Simulation summary

[r2SCAN+U] Co2ZnF6 (P-31m, trigonal): atomic volume = 11.4 Å³ per atom
[r2SCAN+rVV10] InGe2Te3 (Immm, orthorhombic): atomic volume = 27.3 Å³ per atom
[r2SCAN meta-GGA] Mg23Sr6 (Fm-3m, cubic): atomic volume = 28.5 Å³ per atom [measured: volume = 28.60 Å³/atom (diffraction)]
[r2SCAN meta-GGA] CrW5V2 (Pbam, orthorhombic): atomic volume = 14.8 Å³ per atom
[r2SCAN+rVV10] C13H10N2O4 (P2_1, monoclinic): atomic volume = 9.5 Å³ per atom
[r2SCAN meta-GGA] Hg3KCs4F12 (Im-3m, cubic): atomic volume = 19.9 Å³ per atom
[r2SCAN+U+rVV10] MoFr2I6 (Fm-3m, cubic): atomic volume = 42.3 Å³ per atom
[r2SCAN meta-GGA] Ga9Ni2Y3 (Immm, orthorhombic): atomic volume = 17.4 Å³ per atom